First-principles data

At the SevenNet-0 (machine-learned potential) level, Ba₂SnRuO₆ (P4/mmm) shows a volume of 14.2 Å³ per atom.
According to r2SCAN, Ir₂Ni₆GeSi₃ (Pm) has a volume of 11.8 Å³ per atom.
According to PBEsol, BaSb2O6 (P-31m) (-3.6% biaxial strain in the (11-20) plane) (remark: without LO-TO splitting) has an ω_max(Γ) of 669 1/cm.
At the PBEsol level, YSc3Al3N7 (R3m) shows a mass density of 4.597 g/cc, a mean nearest-neighbour distance of 2.159 Å, a cell parameter a of 3.091 Å, a cell parameter along the c axis of 52.75 Å and an Al-site bond length averaged over the 6 nearest neighbours of 2.113 Å.
According to SCAN, CoRu2Si6 (Immm) (remark: doubtful: it includes the strain energy of another functional's geometry) has a formation energy of -0.37 eV per atom.
According to PET-MAD-S 1.6 (machine-learned potential), Cd₃S₂Te (P-3m1) has a volume of 22.6 Å³ per atom.
According to PBEsol, alpha-tungsten(VI) oxide (P4/nmm) has a volume of 13.9 Å³ per atom. In experiments on it, the volume is 13.83 Å³/atom (diffraction).
At the PET-OMAD-S (machine-learned potential) level, CsCaIBr2 (P4/mmm) shows an elastic stiffness constant C44 of 5.29 GPa, a Hill-averaged Poisson ratio of 0.287, a speed of sound (longitudinal, polycrystalline) of 2.896 km s⁻¹, a transverse sound velocity vt of the polycrystalline aggregate of 1.584 km s⁻¹ and a ΘD (elastic) of 155.3 K.
According to AM05, cubic boron phosphide has a calculated energy gap of 1.16 eV. In experiments on it, the band gap is 2.1 eV.
At the LDA level, ZnAg₃ (P6₃/mmc) shows a volume of 15.2 Å³ per atom.
According to PBE, Sn₃GeO₈ (C2/m) has a shortest bond length from Sn to its first coordination sphere of 2.048 Å and a distance from Sn to its farthest first-shell neighbor of 2.107 Å.
At the PBE level, Li₂SrTa₂Te₇ (I4/mmm) shows a formation energy of -0.43 eV per atom.
According to PBEsol, Ge₃Si₃N₈ (P-6) (+1.6% (0001) biaxial strain) has a cell parameter a of 7.959 Å, a cell parameter along the c axis of 2.975 Å, a mass density of 4.214 g/cc, a mean nearest-neighbour distance of 1.779 Å, a shortest bond length from Si to its first coordination sphere of 1.754 Å and a distance from Si to its farthest first-shell neighbor of 1.763 Å.
At the PBE level, Ag₇In₃ (P3m1) (under uniaxial strain of -0.8% in the [0001] direction) (remark: doubtful: the k-mesh, or the interpolation on it, may be too coarse) shows a strain energy of 0.427 meV per atom and a stress along the uniaxial loading direction (positive for tension) of -0.581 GPa.
At the LDA level, Cs2LiIrC6N6 (Fm-3m) (+3.6% biaxial strain in the (001) plane, other dimensions held) shows a strain energy of 11.99 meV per atom and a half-trace of the in-plane stress tensor (compression negative) of 2.516 GPa.
According to PBE, MoFeB₂ (Pmc2₁) has a net magnetic moment μ of 0.38 Bohr magnetons per atom.
According to PBE+D3, Al₃PAs₂ (Imm2) (under uniaxial strain of -0.5% in the [010] direction) has a calculated smallest valence-to-conduction band gap at the same k-point of 1.644 eV.
At the HSE06 level, a 2D sheet of CdTiCl₆ shows a calculated smallest valence-to-conduction band gap at the same k-point of 3.391 eV.
At the PET-MAD-S 1.6+D3(BJ) (machine-learned potential) level, LiOH (lithium hydroxide) (P4/nmm) (under uniaxial strain of -0.8% in the [110] direction) shows a strain energy of 0.142 meV per atom and a stress along the uniaxial loading direction (positive for tension) of -0.687 GPa.
According to PBEsol, YInGa₄Al₂N₈ (Pm) (under uniaxial strain of -1.2% in the [100] direction) has a hole effective mass mh* harmonically averaged over directions of 0.872 m_e, a strain energy of 1.229 meV per atom and a stress along the uniaxial loading direction (positive for tension) of -2.554 GPa.
According to PBE, GeSiO₄ (C2) (under uniaxial strain of -0.75% in the [100] direction) has an electron effective mass of 0.60 m_e.
According to PBE, Cr₅Ga₂B₃ (R-3m) has a formation energy of -0.10 eV per atom.
According to PET-OMAD-S (machine-learned potential), Sc₂AsN (Cm) has a GH of 22.24 GPa, a polycrystalline Young's modulus (Hill) of 61.73 GPa, a Hill-averaged Poisson ratio of 0.388, a speed of sound (longitudinal, polycrystalline) of 5.560 km s⁻¹, a transverse sound velocity vt of the polycrystalline aggregate of 2.381 km s⁻¹ and a ΘD (elastic) of 300.6 K.
According to LDA, a 2D sheet of W₂S₃Se (uniaxially strained by +3% along a shortest lattice vector) (remark: doubtful) has an electron affinity (EA) of 3.88 eV.